Compound	Symmetry	Case	Theory	Remark	Result	lab value
Cs$_3$Cl$_2$Br	Immm, orthorhombic	[100] axis strained uniaxially by -2.4%	GGA-PBEsol	-	longest Br bond length in the first coordination shell 3.564 Å; average strain perpendicular to the loading direction 0.855 %	-
Cs2PtC2	P-3m1	+4.5% uniaxial strain along [0001]	GGA-PBEsol	-	E(ε) − E(0) 43.44 meV per atom; uniaxial stress σ (positive in tension) 10.23 GPa	-
LaH$_3$	Fm-3m, cubic	[110] axis strained uniaxially by -1%	GGA-PBE	-	E(ε) − E(0) 0.137 meV per atom; uniaxial stress σ (positive in tension) -0.402 GPa	-
CoCu	P-6m2, hexagonal	-1.6% equibiaxial strain in (11-20)	MEAM (force field)	-	V/N 11.4 Å3/atom	-
Fe$_6$ZnSi	P2/m, monoclinic	-	LDA	-	V/N 11.0 Å3/atom	-
MnNiF4	Cmmm	-	GGA-PBEsol	not the ground state	V/N 11.9 Å3/atom	-
Cd4GeSiO8	P3m1	-	GGA-PBEsol	-	formation energy -1.60 eV atom⁻¹	-
AgCuO	Cmme, orthorhombic	[001] axis strained uniaxially by +1%	GGA-PBEsol	-	softest optical mode frequency at q = 0 (negative if unstable) 33.81 cm^-1	-
wurtzite AlAs	-	-	RPBE	-	θ$_D$^el 377.6 K	AlAs (F-43m): Debye temperature = 416 K (single crystal)
Mo3Mn2Al6	P-1	-	GGA-PBE	-	magnetic moment 0.00 μB/atom	-
graphite (C)	P63/mmc	-0.8% biaxial strain in the (0001) plane	rev-vdW-DF2	-	V/N 8.6 Å3/atom	unstrained C (P63/mmc): volume = 8.82 Å³/atom (diffraction)
hexagonal NbB$_2$	-	-	rSCAN	-	density of states within about 0.2 eV of the Fermi energy 0.328 states/eV per atom; average Fermi velocity 8.523 10⁵ m/s	-
Fe$_3$CoPdNi	Cm, monoclinic	[001] axis strained uniaxially by +1.2%	EAM (force field)	-	E(ε) − E(0) 0.414 meV per atom; uniaxial stress σ (positive in tension) 0.841 GPa	-
HfSnP$_2$I$_2$	Pm, monoclinic	-	optB88-vdW	-	V/N 30.7 Å3/atom	-
PbSn$_2$O$_3$	P4/nmm, tetragonal	-	LDA	-	calculated E$_g$ (direct) 1.365 eV	-
RuIr$_2$NbO$_8$	Cmm2, orthorhombic	+1% (001) biaxial strain, out-of-plane dimension fixed	SevenNet-l3i5 (machine-learned potential)	-	E(ε) − E(0) 2.975 meV per atom; average in-plane stress (tensile positive) 4.146 GPa	-
hcp Ti	-	ε = +4.5% along [11-20], all other strain components zero	GGA-PBEsol	doubtful	E(ε) − E(0) 15.24 meV per atom	-
ScLuAl$_2$Se$_6$	P2$_1$/c, monoclinic	-	rVV10	-	hole effective mass (harmonic mean over directions) 0.336 m0	-
Co4GeSi3	R3	-	PET-OMat-S+D3(BJ) (machine-learned potential)	-	V/N 10.9 Å3/atom	-
WMoTe4	-	sheet, +0.8% biaxial strain in its plane	RPBE	-	effective mass of electrons 0.39 m0	-
Mg$_5$S$_3$Se$_2$	R3m, rhombohedral	-	r²SCAN	-	calculated E$_g$ (direct) 3.451 eV	-
RuCoAl$_2$	P4/mmm, tetragonal	-	SevenNet-0 (machine-learned potential)	-	bulk modulus K 194 GPa	-
IrCu	R-3m	-	BLYP	doubtful: it includes the strain energy of another functional's geometry	formation energy 0.11 eV atom⁻¹	-
PtNi$_3$Si$_4$	Pmc2$_1$, orthorhombic	-	LDA (VWN)	-	calculated E$_{gap}$ 0.00 eV	-
B2 NiAl	-	[001] axis strained uniaxially by +3.6%	GGA-PBE	-	V/N 12.2 Å3/atom	unstrained NiAl (Pm-3m): volume = 11.96 Å³/atom (diffraction)
BN	P-6m2, hexagonal	[11-20] axis strained uniaxially by -3%	rev-vdW-DF2	without LO-TO splitting	maximum zone-center phonon frequency (no LO-TO splitting) 1426 cm^-1	unstrained BN (hexagonal, AA' stacking, P63/mmc): highest zone-centre phonon = 1367 cm⁻¹ (infrared spectroscopy)
Ni$_3$Pd	P-3m1, trigonal	-	GGA-PBEsol	-	formation energy 0.10 eV atom⁻¹	-
AuBiCl4	Cmmm	at 3 GPa	revPBE+D3(BJ)	-	calculated E$_g$ (direct) 1.006 eV	-
face-centered cubic Mg	-	-	GGA-PBE	-	density of states within about 0.2 eV of the Fermi energy 0.479 states/eV per atom; average Fermi velocity 11.44 10⁵ m/s; isotropic shear modulus μ (Hill approximation) 15.02 GPa; polycrystalline Young's modulus (Hill) 39.53 GPa; elastic stiffness coefficient c$_{11}$ 45.87 GPa; elastic stiffness coefficient c$_{12}$ 30.69 GPa	Mg (P63/mmc): shear modulus = 17.3 GPa (single crystal, Hill average of measured single-crystal constants); Mg (hcp, P63/mmc): Young's modulus = 45 GPa (298 K)
Na$_2$YTe$_2$F	Cmmm, orthorhombic	-	WC	-	effective mass of electrons 0.32 m0	-
ZrNbN$_2$	Imma, orthorhombic	-	PET-MAD-S 1.6 (machine-learned potential)	-	V/N 11.5 Å3/atom	-
Ta2SiGe	Pmm2	-	GGA-PBE	-	polycrystalline transverse sound velocity 2.137 km/s; θ$_D$^el 281.1 K	-